Calculations on wolframite-type InNbO4 (+0.5% uniaxial strain along [010]) with GW (G₀W₀@HSE06) yield a computed E_g^dir of 5.345 eV and a median photon energy of the optical transitions of 9.359 eV. Calculations on Mg6Si2NF (Fm-3m) (-1.6% biaxial strain in the (111) plane) with LDA yield a total energy per atom referenced to zero strain of 4.155 meV atom⁻¹ and a mean in-plane stress σ_∥ (positive = tensile) of -2.748 GPa. Calculations on TiNi4Au (No. 216) with EAM (force field) yield a V/N of 13 Å³ per atom. Calculations on Co4In3Sn3 (No. 13) with PET-OMat-S (machine-learned potential) yield a V/N of 18 Å³ per atom. With LDA, we obtain for TiIrGa5 (No. 123) (remark: doubtful: it includes the strain energy of another functional's geometry) a formation energy per atom of -0.4 eV per atom. With HSE, we obtain for monoclinic ZnWO4 (+1% biaxial strain in the (010) plane) a computed electronic band gap of 4.5 eV. Calculations on Rb2PtF6 (No. 164) with SCAN (remark: doubtful) yield an average electron effective mass of 3.46 m₀. Calculations on SnPt4S10 (No. 12) (at 1.5 GPa) with PET-OMAD-S+D3(BJ) (machine-learned potential) yield a V/N of 17 Å³ per atom. Calculations on CaIn2Pb (P4/mmm) with HSE (remark: without LO-TO splitting) yield a highest optical phonon frequency at Γ of 177 cm-1. With r²SCAN, we obtain for Sr2MnReO6 (No. 225) (at 16 GPa) (remark: doubtful) a near-Fermi-level density of states (DOS, window half-width ≈ 0.2 eV) of 0.282 states/eV per atom, a DOS spin polarization near E_F of -14.56 % and a maximum site-projected spin moment of 2.839 μB. With r²SCAN, we obtain for Ti2IrPtNi2Tl2 (P-4m2) a V/N of 16 Å³ per atom. Calculations on La2CrIr3P4 (No. 115) with r²SCAN yield a V/N of 17 Å³ per atom. With LDA, we obtain for Ni2PtAl3 (No. 156) (-0.5% biaxial strain in the (10-10) plane) a computed electronic band gap of 0.0 eV. Calculations on Cs3K3Bi2 (No. 156) with PET-OMAD-S (machine-learned potential) yield a V/N of 49 Å³ per atom. Calculations on Pb4Hf3O10 (No. 139) with GGA-PBEsol yield a harmonic mean of the directional hole effective masses of 0.577 m₀. Calculations on TiSHI (No. 160) with HSE06+D3 yield a computed E_g^dir of 2.087 eV and a median photon energy of the optical transitions of 4.779 eV. With PET-MAD-S 1.6 (machine-learned potential), we obtain for Pd6AuLi (P4/mmm) a V/N of 15 Å³ per atom. Calculations on AlB6N7 (No. 146) with GFN1-xTB (tight binding) (remark: without LO-TO splitting) yield a highest optical phonon frequency at Γ of 1293 cm-1. Calculations on NiVGe (No. 139) with GGA-PBEsol yield a near-Fermi-level density of states (DOS, window half-width ≈ 0.2 eV) of 0.976 states/eV per atom. With HSE, we obtain for Sc3CoGa3Ge2 (No. 189) (+1.5% uniaxial strain along [1-100]) a computed electronic band gap of 0.0 eV. Calculations on ε-Fe2N-type W2C (-0.8% uniaxial strain along [0001]) with PET-OMat-S (machine-learned potential) yield a V/N of 13 Å³ per atom. With r2SCAN+rVV10, we obtain for Sr2Pd4As3 (No. 119) (at 4 GPa) a near-Fermi-level density of states (DOS, window half-width ≈ 0.2 eV) of 0.408 states/eV per atom. Calculations on BaZrN2 (No. 129) (+3% uniaxial strain along [001]) with r2SCAN+rVV10 yield a V/N of 18 Å³ per atom. With HSE, we obtain for CdZnGeSe4 (No. 82) (-3% biaxial strain in the (001) plane) an ε_zz (z normal to the (001) plane) of 3.091 %. Calculations on MgSnO3 (R32) with GGA-PBEsol yield a computed electronic band gap of 2.3 eV. Measurements on MgSnO3 (phase not stated) find an optical gap of 3.38 eV (film, direct allowed, spray-deposited from 1:1 Mg:Sn solution, annealed at 500 C, Tauc plot). Calculations on MgCdZnHgS4 (No. 25) with r²SCAN (remark: without LO-TO splitting) yield a highest optical phonon frequency at Γ of 371 cm-1. Calculations on LaYO3 (No. 148) (+0.75% biaxial strain in the (11-20) plane) with PET-MAD-S 1.6 (machine-learned potential) yield a V/N of 16 Å³ per atom. Calculations on TaAu2 (No. 65) with r²SCAN yield a computed electronic band gap of 0.0 eV. Calculations on Al2O3 (No. 194) with LDA+U yield a V/N of 9 Å³ per atom. In the lab, Al2O3 (R-3c) shows a volume of 8.47 Å³/atom (300 K, diffraction). Calculations on BeNi2Si (No. 123) with r²SCAN (remark: without LO-TO splitting) yield a highest optical phonon frequency at Γ of 462 cm-1. Calculations on α-NbO2 (No. 88) (+0.5% biaxial strain in the (001) plane) with r²SCAN (remark: without LO-TO splitting) yield a highest optical phonon frequency at Γ of 772 cm-1. Calculations on NbC (P-6m2) with r²SCAN yield a density of 7.508 g/cc, a mean nearest-neighbour (NN) spacing of 2.274 Å, a cell parameter a of 3.059 Å, a unit cell dimension c of 2.863 Å and an avg. NN distance at the Nb site (6 neighbors) of 2.274 Å. Experimentally, NbC (face-centred cubic, Fm-3m) has a density of 7.85 g/cm³ (theoretical density).